Simulation summary

CrSnF7 in C222_1 was studied in r²SCAN+U+rVV10, where its cell volume per atom equals 11.7 Å³ per atom.
Within r²SCAN, a KFeO2(110) slab in I-42d is found to have an ionization potential (IP) of 4.07 eV.
a Ba4CoO4S(01-13) slab in P3m1 was studied in r²SCAN, where its surface formation energy equals 0.46 J/m^2.
Zn2FeScO5 in Pnma was studied in r²SCAN+U, where its formation energy equals -2.32 eV atom⁻¹.
SrP2Se6 in Cmmm was studied in r²SCAN, where its net magnetic moment μ equals 0.00 μ_B/atom.
NaAsSe2 in Pc was studied in r²SCAN+rVV10, where its cell volume per atom equals 25.7 Å³ per atom. Measurements on NaAsSe2 (Pbca) find a volume of 26.13 Å³/atom (diffraction).
Ag2CdGeTe4 in I-4 was studied in r²SCAN+rVV10, where its B_0 equals 46 GPa.
Within r²SCAN+rVV10, Rh2PdPtIn2Sb2 in Pm is found to have a net magnetic moment μ of 0.00 μ_B/atom.
Within r²SCAN+rVV10, Be2O(CN2) in P-4m2 is found to have a cell volume per atom of 8.3 Å³ per atom.
Within r²SCAN, ilmenite-type CuVO3 in R-3 is found to have a mass density of 5.47 g cm⁻³ and an atomization energy per atom of 5.33 eV atom⁻¹.
Within r²SCAN, MnCo2B2 in P-3m1 is found to have a site magnetic moment (max.) of 3.65 Bohr magnetons, a J_s of 1.31 T, an abs(P(E_F)) of 5 % and an energy gain of the FM state over the most stable alternative spin configuration of 6 meV per magnetic atom.
Ac2SiO5 in P2_1/c was studied in r²SCAN, where its formation energy equals -3.59 eV atom⁻¹.
ZrTa5C2 in P2_1/m (non-spin-polarized) was studied in r²SCAN, where its formation energy equals -0.47 eV atom⁻¹.
Within r²SCAN, Co2MnGe in Fm-3m is found to have a site magnetic moment (max.) of 3.17 Bohr magnetons, a J_s of 1.27 T, an abs(P(E_F)) of 80 % and an energy gain of the FM state over the most stable alternative spin configuration of 150 meV per magnetic atom. Measurements on Co2MnGe (Fm-3m) find an ordered moment of 3.6 μB (L21, for Mn) and a saturation magnetisation of 1.307 T (bulk).
LaF3 in P-3m1 was studied in r²SCAN, where its electronic contribution to the dielectric constant from r2SCAN equals 2.32.
a CoTcO3(0001) slab in R-3 was studied in r²SCAN, where its ionization potential (IP) equals 4.56 eV.
Within r²SCAN+U, Zn3FeO4 in P-4m2 is found to have a mass density of 5.48 g cm⁻³ and an energy relative to the most stable decomposition products of 30 meV atom⁻¹.
Mn4ZnGa3 in P4/mmm was studied in r²SCAN, where its B_0 equals 93 GPa.
Within r²SCAN, TaRh6Sb in P4/mmm is found to have a formation energy of -0.48 eV atom⁻¹.
ThZr3Ir4 in Pmm2 was studied in r²SCAN, where its B_0 equals 170 GPa.
Within r²SCAN, Hf3C2N in P-3m1 is found to have a shear elastic modulus of 202 GPa and a modulus of elasticity of 479 GPa.
Fe5SiB2 in I4/mcm was studied in GGA-PBEsol, where its cell volume per atom equals 9.3 Å³ per atom.
Within r²SCAN, Be3P2 in I41/acd is found to have a cell volume per atom of 13.2 Å³ per atom.
Within r²SCAN, Hf5C2 in Cm is found to have a total DOS at the Fermi energy of 0.39 per eV per atom.